Ca2IrPtO6 in P-3m1
functional: MACE-MPA-0 (machine-learned potential)
remark: without LO-TO splitting
highest-frequency Γ mode without LO–TO splitting: 593 cm^-1
expt.: CaIr0.5Pt0.5O3 (alloy, Cmcm): highest zone-centre phonon = 692 cm⁻¹ (Raman spectroscopy)